Calculated properties

At the GGA-PBEsol level, Mn_Co in CoB in #62 (1 of 16 replaced) shows a substitutional energy of 0.40 eV. According to GGA-PBE, neutral V_B in AlB2-type TaB2 in #191 (24-atom supercell) has a DOS within ~0.4 eV of EF of 0.265 states/eV per atom. Experimentally, MgZn2O3 (alloy, P63mc) has a band gap of 3.99 eV (film, optical transmission). According to HSE06@PBE, neutral Mg_Zn in MgZn2O3 in #164 (in-plane biaxial strain of +3%, (0001) orientation (pseudocubic {111}), 24-atom simulation cell) has a calculated widest DOS gap near the Fermi level EF of 3.719 eV and a calculated energy separation between the highest filled and lowest empty states of 3.719 eV. According to GLLB-SC, ordered WS0.5Se1.5 in #12 has a calculated Eg^dir of 1.819 eV. At the GGA-PBE level, neutral V_Na (9-fold site) in Na6GeSe in #187 (24-atom supercell, elemental reference states) shows a formation energy E_f of 0.73 eV. According to r2SCAN meta-GGA, neutral V_Te in Cd3SeTe2 in #5 (24-atom supercell) (remark: doubtful: the average over energy may be far from the value at the Fermi level itself, and can even change the other way) has a DOS within ~0.4 eV of EF of 0.008 states/eV per atom. At the PBE0@PBE level, GaBP2 in #156 shows a calculated widest DOS gap near the Fermi level EF of 1.744 eV and a calculated energy separation between the highest filled and lowest empty states of 1.744 eV. At the RPBE level, the (010) surface plane of ordered Ga0.5Al0.5P0.75As0.25 in #8 (t_film = 3.9 Å) (remark: doubtful: it includes the strain energy of another functional's geometry) shows a surface energy of 0.47 J/m^2. According to MACE-MPA-0 (machine-learned potential), the (010) surface plane of HfZr2N3 in #59 (t_film = 9.2 Å) has a surface energy of 1.38 J/m^2. At the SCAN level, the (110) surface plane of Si-I (9.7 Å slab, dangling bonds saturated with H) shows an ionization potential (IP) of 4.94 eV. When BiCrO3 (C2/c) is measured, the saturation moment per atom is 0.01 μB (in a saturating field, approximate weak net moment of antiferromagnet, below 120 K). At the r2SCAN+rVV10 level, BiCrO3 in R32 shows a net spin moment of 0.60 μB per atom. According to GGA-PBEsol, a (111) film of Rh (ca. 11 Å thick, outermost rhodium exchanged for platinum) has a workfunction of 5.66 eV. According to rSCAN, ordered Si0.75Ge0.25O2 in #156 (remark: doubtful: it includes the strain energy of another functional's geometry) has a formation energy of -2.67 eV atom⁻¹. According to RPBE, a (0001) film of Ag (ca. 7 Å thick, outermost silver exchanged for gold) has a workfunction of 4.93 eV. At the BLYP level, the (010) surface of Ca2PtZn in Amm2 (6.3 Å film) shows a surface energy of 0.82 J/m^2. At the r2SCAN meta-GGA level, Cl_Se (next to 3 Ge) in a sheet of GeSb2Se4 (1 of 16 replaced) (remark: doubtful: the moment doesn't fit the electron count, so bands are partly filled on this k-mesh) shows a net magnetic moment of the simulation cell (spin only) of 0.556 μB and a highest spin moment of any atom of 0.024 μB.